- Hf2ZnC [P6_3/mmc, #194]: DFT (LDA) (remark: doubtful: it includes the strain energy of another functional's geometry) formation energy -0.6 eV/atom
- Sr2Sc2O5 [C2/m], at 2.5 GPa: rigid-ion Morse (force field) volume 14 Å³/atom
- AcCuTeO6 [P312, #149], +2.4% shear, axes [11-20] and [0001]: MACE-MPA-0 (machine-learned potential) lowest optical phonon at the zone centre (negative if imaginary) 85.63 cm⁻¹
- LiO8 [F222, #22]: vdW-DF-cx formation energy -0.6 eV/atom
- Zr3TaC [Pm-3m, #221]: r²SCAN+D3(BJ)+SOC volume 19 Å³/atom
- Ca2PdAu [Fm-3m, #225], (110) biaxial strain, ε = +0.5%: SOGGA density of states within about 0.2 eV of the Fermi level 0.463 states/eV per atom, mean Fermi velocity 6.928 10⁵ m/s, energy relative to the unstrained cell 0.312 meV/atom, mean in-plane stress, positive in tension 0.505 GPa
- Ag5Cu [Pmmm]: GAM volume 18 Å³/atom
- Na2Mg2Si2O7 [P-31m, #162]: DFT (r2SCAN) formation energy -2.8 eV/atom
- MgZn2SSe2 [I-4m2, #119]: DFT-PBEsol mean electron effective mass 0.15 m_e
- V6RuMo [P4/mmm, #123]: DFT-PBEsol (remark: without LO-TO splitting) highest zone-center phonon frequency 317 cm-1
- PdTaNbS4Se2 [Cm]: DFT (r2SCAN) (remark: doubtful: it includes the strain energy of another functional's geometry) energy of mixing from PdTa2S4Se2 and PdNb2S4Se2 in the C2/m structure -0.135 meV/atom
- Ti5WCu2 [I4/mmm]: DFT-PBEsol phonon-limited resistivity at 300 K 63 μΩ cm
- Cu2InAlSe4 [I-4, #82]: hybrid DFT (HSE06) theoretical band gap 1.5 eV
- TaNi5 [P-62m], -3% uniaxial strain along [0001]: optB86b-vdW energy relative to the unstrained cell 9.913 meV/atom, uniaxial stress, positive in tension -9.214 GPa
- Ba2PtO4 [Pbam, #55]: HSE12 (remark: without LO-TO splitting) highest zone-center phonon frequency 604 cm-1
- SrLu2S2H4 [I4/mmm, #139], +1% [100] uniaxial strain: CHGNet 0.3.0 (machine-learned potential) (remark: without LO-TO splitting) highest zone-center phonon frequency 1131 cm-1
- MnFe2Co3 [P4/mmm, #123], (110) biaxial strain, ε = -2.4%: DFT-PBEsol (remark: without LO-TO splitting) highest zone-center phonon frequency 322 cm-1
- MgAgSe2O6 [C2/m, #12], ε = +2.4% along [100], all other strain components zero: r²SCAN-L density of states within about 0.2 eV of the Fermi level 0.259 states/eV per atom, energy relative to the unstrained cell 0.455 meV/atom, uniaxial stress, positive in tension 0.900 GPa
- elemental nitrogen [Immm, #71]: rev-vdW-DF2 theoretical smallest direct gap 7.370 eV; vs measured: N2 (Pa-3): optical gap 8.5 eV (film, 6 K, VUV absorption)
- Ge2SiC [P3m1, #156]: hybrid DFT (HSE06) theoretical band gap 0.0 eV
- MgGeTeO6 [P312]: hybrid DFT (HSE06) (remark: doubtful: it includes the strain energy of another functional's geometry) formation energy -1.7 eV/atom
- Cu2GaAlSeS3 [P1, #1]: hybrid DFT (HSE06) theoretical band gap 2.4 eV
- As4SO3 [P1, #1]: rVV10 (remark: doubtful: the gap is so narrow that the bands may be inverted) mean electron effective mass 0.67 m_e
- Ta2Ge [I4/mcm, #140]: DFT-PBEsol density of states within about 0.2 eV of the Fermi level 0.585 states/eV per atom, Drude plasma energy (mean over directions) 3.526 eV, Drude plasma energy (in the basal plane) 3.251 eV, Drude plasma energy (along c) 4.020 eV, resistivity times mean free path, ρλ (mean over directions) 15.48 10⁻¹⁶ Ω m², resistivity times mean free path, ρλ (in the basal plane) 18.50 10⁻¹⁶ Ω m²
- TiPtIn [P6_3/mmc, #194]: TM density of states within about 0.2 eV of the Fermi level 0.663 states/eV per atom
- Ni2GaAl [P6_3/mmc, #194]: SCAN (remark: doubtful: it includes the strain energy of another functional's geometry) formation energy -0.5 eV/atom
- Mg5SeTe4 [I-4m2, #119], (001) biaxial strain, ε = -3%: DFT (r2SCAN) (remark: without LO-TO splitting) highest zone-center phonon frequency 311 cm-1
- HfNbTa2Ge2 [Cmcm, #63], under 5 GPa pressure: BEEF-vdW volume 18 Å³/atom
- TaMoSe2Te2 [P3m1, #156], (0001) biaxial strain, ε = -1.6%: r²SCAN+rVV10 theoretical band gap 0.0 eV
- HgPb2ICl3 [Cm, #8]: DFT (r2SCAN) mean electronic relative permittivity 4.263, long-wavelength refractive index (mean over directions) 2.065
- hexagonal cadmium(II) telluride, under biaxial strain of +3% in the (11-20) plane, other dimensions fixed: Stillinger-Weber (force field) energy relative to the unstrained cell 12.38 meV/atom, mean in-plane stress, positive in tension 1.821 GPa
- Ga4SbAs3 [Cm]: DFT-PBEsol volume 24 Å³/atom